We ran AMSET without the carriers' screening of phonons (r²SCAN's bands fitted to HSE06's, with spin-orbit coupling) on BeCd3Te4 (P-43m) and found that its AMSET hole drift mobility at T = 600 K is 19 cm²/(V s), its maximum p-type power factor at 600 K from AMSET is 12.4 μW/(cm K²), its AMSET-predicted Seebeck coefficient α at n_h = 10¹⁹ cm⁻³ and T = 600 K is 404 μV/K, its peak p-type ZT at 600 K with an assumed lattice thermal conductivity is 0.53, its μ_h (AMSET, 600 K, second-best axis) is 19 cm²/(V s) and its hole POP scattering rate at 600 K (undoped crystal) is 119.5 per ps. When In3Sr5 (I4/mcm) is calculated with r²SCAN, the bulk resistivity at room temperature is 87.8 μΩ cm. When O4Sr2V (I4/mmm) is calculated with r²SCAN, the enthalpy of formation is -3.04 eV per atom. When SrScIO6 (P-31c) is calculated with r²SCAN, the ρ is 4.53 g/cm^3, the energy relative to competing phases is -46 meV per atom and the E_coh per atom is 4.77 eV per atom. When the (010) surface of SrWN3 (P1) is calculated with r²SCAN+rVV10 (remark: may be polar), the specific surface energy is 1.43 J/m². We ran phonons alone in r²SCAN, at 300 K on C2Hf3In MAX phase and found that its electronic mean free path ℓ at room temperature calculated with r²SCAN is 13.1 nm. We ran PBEsol, from the optical spectrum on D019 Ti3In (P63/mmc) (wavelength: 532, thickness: 10) and found that its intraband plasma frequency is 2.20 eV. When niobium tetratelluride (P4/mcc) is calculated with r²SCAN+rVV10, for the best-conducting or the mean polarisation, the energy of the first plasmon for the polarisation of highest conductivity or averaged over polarisations is 0.84 eV. We ran r²SCAN+U on the (021) face of O6PdV2 (C2/c) and found that its specific surface energy is 0.42 J/m². We ran Boltzmann equation in r²SCAN+U on Mg3NiO4 (Pm-3m) and found that its off-diagonal share of the phonon thermal conductivity at room temperature in an r2SCAN+U BTE calculation is 2.00 % and its r2SCAN+U BTE mode-averaged phonon linewidth normalized by frequency at room temperature is 0.90 %. We ran r²SCAN on C2Nb2Ti (C2/c) and found that its minimum over directions of the r2SCAN phonon-limited resistivity ρ at room temperature is 31.62 μΩ cm, its r2SCAN electrical resistivity anisotropy ratio (max/min) is 3.46, its phonon contribution to the resistivity at 77 K (Ziman formula, r2SCAN meta-GGA) is 7.13 μΩ cm, its temperature coefficient of resistivity (TCR) due to electron-phonon scattering at room temperature, calculated with r2SCAN is 0.406 % per K, its Drude relaxation time at room temperature (r2SCAN) is 6.6 fs and its r2SCAN plasma frequency is 3.66 eV. We ran GGA-PBEsol on Ca2ZrN2 (P-3m1) and found that its logarithmically averaged phonon energy ħω_log is 34.1 meV and its product λ⟨ω²⟩ of EPC constant and mean square phonon frequency is 384 meV². We ran Eliashberg theory (on r²SCAN's linear response, with PBEsol's spin-orbit correction) on Ta3B4 (Immm) and found that its Sommerfeld coefficient γ (r2SCAN, SOC-corrected where applicable) is 5.69 mJ/(mol K²), its anisotropic Migdal–Eliashberg critical temperature T_c (r²SCAN, SOC-corrected where applicable) is 0.5 K, its EPC constant λ is 0.39, its T_c from the isotropic Eliashberg equations using r2SCAN with any SOC correction applied is 0.4 K, its defect-free London length λ_L calculated with r2SCAN, including the spin-orbit correction if any is 40 nm and its coherence length ξ of the defect-free superconductor from r2SCAN, with any correction for spin-orbit interaction is 1610 nm. We ran r²SCAN+U, with HSE06's ε∞ on O9Pb2V3 (Cc) and found that its maximum phonon frequency ω_max at Γ (with NAC) is 969 cm-1. We ran Boltzmann equation in r²SCAN+U, with Ga's mass set to 52 on delafossite copper gallium oxide (R-3m) (temperature: 300, mass of: Ga, mass: 52.0) and found that its coherence fraction κ_C/κ_L at room temperature (r2SCAN+U, BTE, one element's mass changed) is 1.00 %, its four-phonon scattering fraction for heat-carrying phonons at room temperature (BTE, r2SCAN+U, one element's mass changed) is 14.0 %, its phonon mean free path at 50% cumulative lattice thermal conductivity at room temperature (BTE, r2SCAN+U, one element's mass changed) is 89.0 nm, its a-axis lattice thermal conductivity at room temperature (BTE, r2SCAN+U, atomic mass of one element modified) is 25.39 W/(m·K), its r2SCAN+U phonon thermal conductivity in the b direction at room temperature from the Boltzmann transport equation with one element's atomic mass changed is 25.39 W/(m·K) and its phonon thermal conductivity in the c direction at room temperature from the BTE with r2SCAN+U force constants and an artificial mass for one element is 45.52 W/(m·K). We ran r²SCAN on Se4Ti3 (P63/m) and found that its enthalpy of formation is -1.37 eV per atom. When ZnInAsTe (R3m) is calculated with a fit to the RPA's screening (on r²SCAN's bands), the inverse screening length μ is 1.16 Å⁻¹. We ran r²SCAN on rock-salt YS (Fm-3m) and found that its magnetization M is 0.00 μB per atom. We ran r²SCAN+D3 on OTeZr (P4/nmm) and found that its magnetization M is 0.00 μB per atom. When strontium subnitride (R-3m) is calculated with r²SCAN, the magnetization M is 0.00 μB per atom. When AsGe2P3Zn2 (C2) is calculated with r²SCAN, the maximum directional lattice thermal conductivity at room temperature from the Boltzmann transport equation with r2SCAN is 31.02 W/(m·K). When defect chalcopyrite cadmium gallium telluride (I-4) (start: r²SCAN) is calculated with G0W0 from r²SCAN, the lowest direct r2SCAN+G0W0 bandgap is 2.23 eV and the difference between the direct and fundamental band gaps (G0W0 from r2SCAN) is 0.00 eV. When Al2CaZn10 (Fmmm) is calculated with r²SCAN, the magnetization M is 0.00 μB per atom. We ran r²SCAN on Mg3N4SnSr (Cm) and found that its maximum directional lattice thermal conductivity at room temperature from the Boltzmann transport equation with r2SCAN is 8.98 W/(m·K). When GeTi3 (I-4) is calculated with r²SCAN, the photon-energy span of the hyperbolic band is 0.00 eV, the C* (CIE L*C*h) is 3, the lightness index L* is 76, the CIE a* is 0.00, the CIE b* is 3 and the minimum ħω_p over polarizations is 1.25 eV. When Te7Y4 (C2/m) is calculated with HSE, the theoretical bandgap is 1.06 eV. We ran r²SCANh on ZrSn(BO3)2 (R-3) and found that its theoretical bandgap is 4.49 eV. As measured, CuSe2 (Pnnm) has a volume of 19.43 Å³/atom (diffraction). When copper diselenide (Pnnm) is calculated with r²SCAN, the atomic volume is 19.6 Å3/atom. We ran r²SCAN on BaN3W (C2/m) and found that its bulk modulus B is 114 GPa. We ran r²SCAN on ScPb (P4/mmm) and found that its theoretical bandgap is 0.00 eV. When Ga4O9Sb2 (Pbam) is calculated with r²SCAN, the maximum directional lattice thermal conductivity at room temperature from the Boltzmann transport equation with r2SCAN is 4.84 W/(m·K). We ran Boltzmann equation in the hybrid HSE06 on Al2GeN4Zn (I-42m) (temperature: 300) and found that its average lattice thermal conductivity at room temperature from the Boltzmann transport equation (HSE06) is 80.77 W/(m·K), its lowest principal lattice thermal conductivity (LTC) at room temperature from an HSE06 phonon BTE calculation is 75.38 W/(m·K), its lattice thermal conductivity anisotropy ratio κ_max/κ_min at room temperature (BTE, HSE06) is 1.11, its HSE06-BTE average phonon linewidth normalized by frequency at room temperature is 0.43 % and its off-diagonal share of the lattice thermal conductivity at room temperature in an HSE06 BTE calculation is 0.20 %.